Computed values

crystal, symmetry, case, method, remark, result, experiment
RuGeO4(010) slab, Cmmm, 6.3-Å-thick slab, DFT-PBEsol, -, mean density of states in a window of roughly ±0.2 eV centred on E_F 0.575 states/eV per atom, -
Y2Se3, R-3m, -, PBE+D3(BJ), -, a-axis length 4.087 Å; c-axis length 28.37 Å; ρ 5.034 g/cm^3; avg. NN distance r_NN 2.787 Å; average spacing between adjacent layers 9.455 Å, Y2Se3 (Fddd): density = 5.13 g/cm³
ordered W0.5Mo0.5Si2, C2/m, -, DFT (LDA), -, lowest zone-center optical phonon frequency (negative if imaginary) 164.2 cm-1, -
TlGaSSe, P3m1, "sheet, 1 layer", PBE+D3(BJ), -, cleavage energy 0.33 J/m^2, -
Pt, Fm-3m, "Ni substituting for Pt, 12.5% Ni", DFT-PBEsol, -, mean density of states in a window of roughly ±0.4 eV centred on E_F 1.430 states/eV per atom; DOS spin polarization near E_F -22.82 %; largest atomic spin magnetic moment 0.907 μB, -
InGa3Se2S2, P3m1, "neutral S vacancy (next to 3 In), 32-atom cell", PBE+D3(BJ), -, average nearest-neighbor outward relaxation at the defect site -0.234 Å; greatest distance moved by any host atom 0.237 Å, -
In, P6_3/mmc, -, PBE+D3(BJ), -, mean density of states in a window of roughly ±0.4 eV centred on E_F 0.463 states/eV per atom, -
GeBi2Te4, R-3m, "2D slab, 2L", rev-vdW-DF2, -, cleavage energy 0.33 J/m^2, -
BiAgOCl2, Cmcm, -, DFT (LDA), -, average volume per atom 19.7 Å³ per atom, -
orthorhombic PtGe, -, -, PET-OMAD-S (machine-learned potential), -, enthalpy of formation -0.51 eV per atom, "formation enthalpy = -90.79 kJ/mol, or -0.4705 eV/atom (direct synthesis calorimetry)"
ZrHfS2Te2, Pm, -, PBE+D3(BJ), -, average volume per atom 25.1 Å³ per atom, -
VTiHf2O8, C222, -, DFT-PBEsol, doubtful, mean density of states in a window of roughly ±0.4 eV centred on E_F 0.269 states/eV per atom; DOS spin polarization near E_F 92.31 %, -
InN(11-20) slab, -, 7.0-Å-thick slab, DFT-PBE, -, VBM depth below vacuum 5.26 eV, -
PtIrSi2, Cm, "neutral V_Pt center (site 3 of 3), 32-atom cell, μ_i = μ_i(pure element)", PET-MAD-S 1.6 (machine-learned potential), -, formation enthalpy 2.18 eV, -
ordered CaCl1.5Br0.5(11-20) slab, P-6m2, 11.8-Å-thick slab, revPBE+D3(BJ), -, electron affinity 1.84 eV, -
KScO2, R-3m, "(11-20) surface, 4.8 Å film", DFT-PBEsol, -, electron affinity 1.39 eV, -